DFT results

| formula | symmetry | method | result |
|---|---|---|---|
| CaEuNH | R-3m, no. 166 | the Hubbard-I limit (on PBEsol, with multiplets scaled to measurement) | valence of the f ion in the Hubbard-I limit 2 |
| EuCu<sub>2</sub>Ge<sub>2</sub> | I4/mmm, no. 139 | the Hubbard-I limit (on PBEsol, with multiplets scaled to measurement) | valence of the f ion in the Hubbard-I limit 2 |
| UPdAs | P6<sub>3</sub>/mmc, no. 194 | the Hubbard-I limit (on PBEsol, with multiplets scaled as the lanthanides' are) | valence of the f ion in the Hubbard-I limit 3; VB → f electron transfer energy in the Hubbard-I limit 4.3 eV |
| UCo<sub>2</sub>P<sub>2</sub> | P4/nmm, no. 129 | the Hubbard-I limit (on PBEsol, with multiplets scaled as the lanthanides' are) | valence of the f ion in the Hubbard-I limit 4; VB → f electron transfer energy in the Hubbard-I limit 0.6 eV |
| SmPd6In | I4/mmm | the Hubbard-I limit (on PBEsol, with multiplets scaled to measurement) | valence of the f ion in the Hubbard-I limit 3; VB → f electron transfer energy in the Hubbard-I limit 2.0 eV |
| KYbO<sub>2</sub> | P6<sub>3</sub>/mmc, no. 194 | the Hubbard-I limit (on PBEsol, with multiplets scaled to measurement) | valence of the f ion in the Hubbard-I limit 3; VB → f electron transfer energy in the Hubbard-I limit 4.2 eV |
| Nd<sub>2</sub>AlO<sub>3</sub>N | I4mm, no. 107 | the Hubbard-I limit (on PBEsol, with multiplets scaled to measurement) | valence of the f ion in the Hubbard-I limit 3; VB → f electron transfer energy in the Hubbard-I limit 4.7 eV |
| Eu<sub>2</sub>PO<sub>3</sub>N | C2/m, no. 12 | the Hubbard-I limit (on PBEsol, with multiplets scaled to measurement) | valence of the f ion in the Hubbard-I limit 2 |
| U<sub>2</sub>W<sub>3</sub>Si<sub>4</sub> | P2<sub>1</sub>/c, no. 14 | the Hubbard-I limit (on PBEsol, with multiplets scaled as the lanthanides' are) | valence of the f ion in the Hubbard-I limit 4; VB → f electron transfer energy in the Hubbard-I limit 0.6 eV |
| EuSi(PO<sub>4</sub>)<sub>2</sub> | P-3, no. 147 | the Hubbard-I limit (on PBEsol, with multiplets scaled to measurement) | valence of the f ion in the Hubbard-I limit 2 |
| BaEuAl<sub>4</sub>O<sub>8</sub> | P-31m, no. 162 | the Hubbard-I limit (on PBEsol, with multiplets scaled to measurement) | valence of the f ion in the Hubbard-I limit 2 |
| EuSO<sub>4</sub> | I4<sub>1</sub>/a, no. 88 | the Hubbard-I limit (on PBEsol, with multiplets scaled to measurement) | valence of the f ion in the Hubbard-I limit 2 |
| U<sub>3</sub>Cu<sub>4</sub>Ge<sub>4</sub> | Immm, no. 71 | the Hubbard-I limit (on PBEsol, with multiplets scaled as the lanthanides' are) | valence of the f ion in the Hubbard-I limit 4; VB → f electron transfer energy in the Hubbard-I limit 0.2 eV |
| PaOs<sub>2</sub>Si<sub>2</sub> | I4/mmm, no. 139 | the Hubbard-I limit (on PBEsol, with multiplets scaled as the lanthanides' are) | valence of the f ion in the Hubbard-I limit 4; VB → f electron transfer energy in the Hubbard-I limit 2.1 eV |